PBEsol+D3 predicts that RbAgC2 [P42/mmc] has a formation energy of 0.51 eV/atom. DFT-r2SCAN predicts that La₃Pd₄Cu₄ [Immm] (under uniaxial strain of +1.5% in the [100] direction) has a lattice constant a of 4.311 Å, a lattice constant b of 6.993 Å, a lattice constant c of 14.27 Å, a density of 8.467 g/cm³, a mean distance to the nearest neighbour of 2.702 Å and a shortest distance from La to its first shell of neighbours of 3.029 Å. DFT-HSE06 gives MgCd2HgS4 [I-42m] an onset of strong absorption (10 per μm) of 3.685 eV, a reflectance at 589 nm of 17.22 %, a refractive index at 589 nm of 2.418, an extinction coefficient at 589 nm of 0.004, a refractive index at 193 nm of 2.493 and an extinction coefficient at 193 nm of 1.104. DFT-r2SCAN gives HMnOI [Pmc21] (-3% biaxial strain in the (010) plane) an electron effective mass of 0.35 m_e. DFT-r2SCAN predicts that BaCu₂S₂ [I4/mmm] (under uniaxial strain of +1.5% in the [110] direction) has a mean transverse strain of -0.510 %. DFT-PBEsol gives Li2ThBi2 [P-3m1] an electron effective mass of 0.36 m_e. DFT-PBEsol gives ordered Cs₂AgP₀.₅As₀.₅ [Amm2] ((100) biaxial strain, ε = -0.8%) a volume of 33.9 Å³/atom. DFT-PBEsol gives Cr3Co [Pm-3n] an elastic constant C44 of 107.0 GPa, a largest spin moment on one atom of 0.672 μB, a magnetocrystalline anisotropy (positive for an easy axis) of 0.000 meV/atom, a magnetocrystalline anisotropy per volume (positive for an easy axis) of 0.000 MJ/m³, an orbital moment of the most magnetic element of 0.035 μB and a Poisson's ratio (Hill average) of 0.295. Experiment gives MnFeCoGa (F-43m) a saturation moment per atom of 0.8025 μB (5 K, SQUID magnetometry). PBEsol+SOC gives quaternary Heusler MnFeCoGa [F-43m] a magnetic moment of 0.76 μB/atom. DFT-r2SCAN gives MgMn₂SSe₂ [Imm2] (same cell size and shape as MgZn₂SSe₂) a magnetic moment of 1.67 μB/atom. DFT-PBEsol predicts that MgZn₅S₆ [C222] (under uniaxial strain of -2% in the [001] direction) has an electron effective mass of 0.18 m_e. BEEF-vdW gives MnSnS₄ [P2/m] (alternating spin-up and spin-down (001) planes) a magnetic moment of 0.00 μB/atom.